PtSnS (Pca2<sub>1</sub>, No. 29) was studied in PET-MAD-S 1.6 (machine-learned potential), where its volume per atom equals 20 Å³/atom.

Within r2SCAN+D3(BJ), In5GaSe3S3 (P3m1) (+0.75% biaxial strain in the (0001) plane) (remark: without LO-TO splitting) is found to have a highest Γ-point phonon frequency of 283 cm^-1.

Within PBEsol, InNiCu<sub>2</sub>Sn<sub>8</sub> (I4/mmm, No. 139) is found to have an E<sub>f</sub> of 0.0 eV atom⁻¹.

In the lab, unstrained CaO (Fm-3m) shows a highest zone-centre phonon of 295 cm⁻¹ (infrared dielectric response). rock-salt CaO (Fm-3m) (+1.6% biaxial strain in the (111) plane) was studied in LDA (remark: without LO-TO splitting), where its highest Γ-point phonon frequency equals 277 cm^-1.

Within PBEsol, ordered Cd<sub>0.5</sub>Hg<sub>0.5</sub>Se (R3m, No. 160) (remark: doubtful) is found to have a lattice thermal conductivity (κ<sub>xx</sub> + κ<sub>yy</sub> + κ<sub>zz</sub>)/3 at room temperature of 1.958 W/m-K, a lattice thermal conductivity κ<sub>L</sub> along c at room temperature of 1.789 W/m-K and an average κ<sub>L</sub> at room temperature (isotopically pure) of 1.973 W/m-K.

Within rev-vdW-DF2, Mo<sub>2</sub>TiTe<sub>6</sub> (C2/m, No. 12) is found to have a volume per atom of 27 Å³/atom.

Cd<sub>2</sub>Cu<sub>5</sub>O<sub>7</sub> (R3m, No. 160) was studied in MACE-MPA-0 (machine-learned potential), where its arithmetic mean of the Voigt and Reuss shear moduli equals 14.37 GPa, its Young's modulus (Voigt–Reuss–Hill average) equals 41.36 GPa, its elastic stiffness c11 equals 144.6 GPa, its elastic stiffness c12 equals 99.88 GPa, its elastic stiffness c13 equals 87.95 GPa and its elastic stiffness c33 equals 174.1 GPa.

ordered Ta<sub>0.5</sub>Nb<sub>2.5</sub>N<sub>5</sub> (Cm, No. 8) was studied in PBEsol, where its incompressibility equals 237 GPa.

D022 TiAl<sub>3</sub> (I4/mmm, No. 139) was studied in WC, where its density of states within about 0.2 eV of the Fermi energy equals 0.442 states/eV per atom and its Fermi-surface average of v<sub>F</sub> equals 4.586 10⁵ m/s.

Within LDA, FeSi2 (Fm-3m) (+1% biaxial strain in the (111) plane, other dimensions held) is found to have a softest optical mode frequency at q = 0 (negative if unstable) of 299.1 cm^-1.

AuInS2 (I-42d) was studied in TM, where its calculated E<sub>g</sub> equals 0.0 eV.

Within r²SCAN, hexagonal Fe<sub>3</sub>Sn (+1.2% biaxial strain in the (0001) plane) (remark: without LO-TO splitting) is found to have a highest Γ-point phonon frequency of 266 cm^-1.

In<sub>2</sub>Al<sub>4</sub>P<sub>3</sub>As<sub>3</sub> (P3m1, No. 156) was studied in mBEEF, where its E<sub>f</sub> equals -0.6 eV atom⁻¹.

MgIn<sub>3</sub> (Pm-3m, No. 221) was studied in vdW-DF3-opt2, where its volume per atom equals 24 Å³/atom.

ScPt<sub>6</sub>Zn (P4/mmm, No. 123) was studied in HSE06, where its calculated E<sub>g</sub> equals 0.0 eV.

Within r²SCAN, TiRuRhAl (P4mm, No. 99) is found to have an incompressibility of 221 GPa.

When Sc3AlN (cubic, Pm-3m) is measured, the Young's modulus is 249 GPa. Sc<sub>3</sub>AlN (P6<sub>3</sub>/mmc, No. 194) was studied in PBEsol, where its density of states within about 0.2 eV of the Fermi energy equals 0.837 states/eV per atom, its arithmetic mean of the Voigt and Reuss shear moduli equals 60.01 GPa, its Young's modulus (Voigt–Reuss–Hill average) equals 146.4 GPa, its elastic stiffness c11 equals 190.1 GPa, its elastic stiffness c12 equals 41.92 GPa and its elastic stiffness c13 equals 28.37 GPa.

Within r2SCAN+D4, CsKRb2Li4Te4 (I4mm) is found to have an E<sub>f</sub> of -1.2 eV atom⁻¹.

MgSiPAs (I2<sub>1</sub>2<sub>1</sub>2<sub>1</sub>, No. 24) was studied in PET-OMAD-S (machine-learned potential), where its arithmetic mean of the Voigt and Reuss shear moduli equals 25.97 GPa, its Young's modulus (Voigt–Reuss–Hill average) equals 68.87 GPa, its Poisson's ratio ν<sub>H</sub> in the Hill approximation equals 0.326, its longitudinal acoustic velocity (polycrystalline average) equals 5.799 km s⁻¹, its transverse acoustic velocity v<sub>T</sub> in polycrystalline form equals 2.946 km s⁻¹ and its Debye temperature from elastic wave velocities equals 351.0 K.

ScRuNiGa (F-43m, No. 216) (on the lattice of ScRuNiAl) was studied in r2SCAN+rVV10, where its total magnetic moment per atom equals 0.0 Bohr magnetons per atom.

Measurements on unstrained Bi2O3 (P21/c) find a band gap of 2.8 eV (approximate). Within r2SCAN+D3(BJ), ε-Bi<sub>2</sub>O<sub>3</sub> (Pccn, No. 56) (-1.5% biaxial strain in the (100) plane) is found to have a calculated E<sub>g</sub> of 2.6 eV.

Within PBEsol, SrCu<sub>2</sub>Ga<sub>3</sub> (P6/mmm, No. 191) is found to have a softest optical mode frequency at q = 0 (negative if unstable) of 86.91 cm^-1, an e-ph resistivity at room temperature (I ∥ ab) of 12.75 uOhm cm, a c-axis ρ<sub>e</sub>-ph at room temperature of 9.701 uOhm cm, an e-ph coupling constant of 0.365 and a mean free path of electrons at room temperature of 11.69 nm.

Within DD-r2SCANH, Mg<sub>2</sub>TaN<sub>3</sub> (C2/m, No. 12) is found to have a calculated E<sub>g</sub> of 2.4 eV.

Within MACE-MPA-0+D3(BJ) (machine-learned potential), MgTeO<sub>4</sub> (I-4, No. 82) is found to have an arithmetic mean of the Voigt and Reuss shear moduli of 5.92 GPa, a Young's modulus (Voigt–Reuss–Hill average) of 15.61 GPa, an elastic stiffness c11 of 30.08 GPa, an elastic stiffness c12 of 5.28 GPa, an elastic stiffness c13 of 11.66 GPa and an elastic stiffness c33 of 15.10 GPa.

BiSbTe<sub>3</sub> (P2<sub>1</sub>/m, No. 11) was studied in PET-OMAD-S (machine-learned potential), where its E<sub>f</sub> equals -0.1 eV atom⁻¹.

Within r²SCAN, Föppl-structure LiO (remark: doubtful) is found to have a lattice thermal conductivity (κ<sub>xx</sub> + κ<sub>yy</sub> + κ<sub>zz</sub>)/3 at room temperature of 6.924 W/m-K, a lattice thermal conductivity κ<sub>L</sub> along c at room temperature of 5.427 W/m-K and an average κ<sub>L</sub> at room temperature (isotopically pure) of 7.008 W/m-K.

Within TPSS, Ta4AlW5 (P4/mmm) (+1% biaxial strain in the (001) plane) is found to have a volume per atom of 17 Å³/atom.

Hg3S2Se (C2/c) (on the lattice of Pb3S2Se) was studied in PBEsol, where its softest optical mode frequency at q = 0 (negative if unstable) equals -53.23 cm^-1.

Within HSE06, CuAgHgSnSe<sub>4</sub> (I-4, No. 82) is found to have a calculated E<sub>g</sub> of 0.3 eV.

Ga2BAs3 (I-4m2) (+1.5% biaxial strain in the (001) plane) was studied in HSE12, where its calculated lowest direct band-gap energy E<sub>dir</sub> equals 1.536 eV.

Al<sub>4</sub>PAsSb<sub>2</sub> (I-42m, No. 121) was studied in B1WC, where its calculated E<sub>g</sub> equals 1.4 eV.

Cs2CaSe2 (Ibam) was studied in LDA, where its average electron effective mass equals 0.28 m_e.